Calculations on a free-standing 2D crystal of NbMoSe4 in #8 (1L) with MACE-MPA-0 (machine-learned potential) (remark: doubtful: it includes the strain energy of another functional's geometry) yield a formation energy of -0.77 eV per atom.
Calculations on the (111) facet of antifluorite Mg2Sn (7.9 Å thick film) with DFT (PBE) yield a mean distance to the nearest neighbour of 2.883 Å, a distance between the film's outermost nuclei of 5.297 Å and a shortest distance between two atoms of 2.833 Å.
Calculations on the (10-10) facet of WN in #186 (5.0 Å thick film) with DFT (PBEsol) yield a mean distance to the nearest neighbour of 1.913 Å, a distance between the film's outermost nuclei of 3.473 Å and a shortest distance between two atoms of 1.913 Å.
Calculations on the (001) surface of MnS2 in Pa-3 (10.9 Å film) with r2SCAN meta-GGA yield a work function of 4.64 eV.
Calculations on Al6AsP5 in #157 with DFT (PBE) yield a theoretical band gap of 1.91 eV.
Experiment gives AlRu (Pm-3m) a volume of 13.39 Å³/atom (diffraction). With PET-OMat-S (machine-learned potential), we obtain for B2 AlRu in Pm-3m a volume of 13.6 Å³ per atom.
With DFT (PBEsol), we obtain for Heusler LuCu2In in #225 a theoretical band gap of 0.00 eV.
With PET-MAD-S 1.6 (machine-learned potential), we obtain for PdAg3 in Pnnm a volume of 16.7 Å³ per atom.
With r2SCAN meta-GGA, we obtain for the (001) facet of MoSi2-type CuZr2 (5.5 Å thick film) a density of states within about 0.2 eV of the Fermi level of 1.904 states/eV per atom.
Calculations on LaSi2TaO8 in #119 with r2SCAN meta-GGA yield a lattice constant a of 6.880 Å and a lattice constant c of 5.985 Å.
Calculations on a free-standing 2D crystal of PbSnI6 in #146 (number of layers: 2) with DFT-LDA yield an electron affinity of 5.56 eV.
With rev-vdW-DF2, we obtain for the Al_Sn defect (site 4 of 4) in ordered SnS1.75Te0.25 in #156 (6.25% Al doping) a density of states within about 0.4 eV of the Fermi level of 0.234 states/eV per atom.
With DFT (PBEsol), we obtain for the V_Ge⁰ defect (site 1 of 2) in ordered Sn0.2Ge0.2Si0.6 in #160 (30 atoms per supercell) a density of states within about 0.4 eV of the Fermi level of 0.216 states/eV per atom.
With HSE06@PBE, we obtain for Hf2ZrS3Se3 in #8 a theoretical band gap of 1.27 eV.
With DFT (PBE), we obtain for MgSnS2 in P4/mmm a lattice constant a of 3.951 Å, a lattice constant c of 5.577 Å, a density of 3.951 g/cm³, a mean distance to the nearest neighbour of 2.788 Å and a shortest distance between two atoms of 2.788 Å.
With rev-vdW-DF2, we obtain for the (001) surface of ScAlN2 in I41/amd (4.2 Å film) an ionization energy of 3.85 eV.
With DFT (PBEsol), we obtain for Ga7Al7Sb2As12 in #1 (close dopant pair) a shortest distance between the two Sb atoms of 4.102 Å.
Calculations on L12 Fe3Ni in Pm-3m with DFT (PBEsol) yield a lattice constant a of 3.483 Å, a density of 8.888 g/cm³, a mean distance to the nearest neighbour of 2.463 Å and a shortest distance between two atoms of 2.463 Å.
As measured, SnO2 (P42/mnm) has a band gap of 3.6 eV (n-type). Calculations on the (100) facet of rutile SnO2 (4.8 Å thick film) with HSE06@PBE yield a theoretical band gap of 3.29 eV.
With SCAN, we obtain for δ′-NbN in #194 a density of states within about 0.4 eV of the Fermi level of 0.182 states/eV per atom.
Calculations on the (11-20) facet of CoAl in #187 (5.4 Å thick film) with DFT (PBEsol) (remark: doubtful) yield a spin polarisation near the Fermi level of -38.19 %.
Calculations on the (11-20) facet of Ti4C3N in #166 (7.6 Å thick film) with DFT (PBEsol) yield a mean distance to the nearest neighbour of 2.060 Å, a distance between the film's outermost nuclei of 6.086 Å and a shortest distance between two atoms of 1.996 Å.
Experiment gives ScAlO3 (Pnma) a volume of 9.30 Å³/atom (diffraction). Calculations on ScAlO3 in R3c with DFT (PBEsol) yield a volume of 9.8 Å³ per atom.
With DFT-LDA, we obtain for Re substituting for Mo in a sheet of MoTe2 (14.3% Re) a height between the outermost atoms of 3.628 Å, a mean distance from the doped site to its 6 nearest neighbours of 2.652 Å and a change in area per atom of 0.123 %.
With DFT (PBE), we obtain for the (100) surface of AgAl in P2/m (3.7 Å film) a mean distance to the nearest neighbour of 2.668 Å, a distance between the film's outermost nuclei of 2.920 Å and a shortest distance between two atoms of 2.635 Å.
With DFT (PBEsol), we obtain for the (001) facet of tetragonal WSi2 in #139 (15.6 Å thick film) a surface energy of 2.83 J/m².
Calculations on the V_As⁰ defect (site 1 of 2) in Al3PAs2 in #9 (36 atoms per supercell) with DFT (PBE) (remark: doubtful: the moment doesn't fit the electron count, so bands are partly filled on this k-mesh) yield a net spin moment of the cell of 0.549 μB and a largest spin moment on one atom of 0.041 μB.
With DFT-LDA, we obtain for Sc2InGa3Al6P12 in #1 an electron effective mass of 0.34 electron masses.
Calculations on the (111) facet of gamma′-NbCo3 (12.4 Å thick film) with DFT (PBE) (remark: doubtful: it includes the strain energy of another functional's geometry) yield a surface energy of 2.62 J/m².
With DFT-LDA, we obtain for the (010) surface of NiAuSn8 in C222 (22.8 Å film) a surface energy of 0.54 J/m².
With rev-vdW-DF2, we obtain for a free-standing 2D crystal of Ta2PdS6 in #12 (1L) a density of states within about 0.2 eV of the Fermi level of 0.154 states/eV per atom.
With WC, we obtain for In substituting for Si (site 3 of 15) in GeSi15 in Cm (1 in 45) (remark: doubtful: it includes the strain energy of another functional's geometry) a substitution energy of 0.92 eV.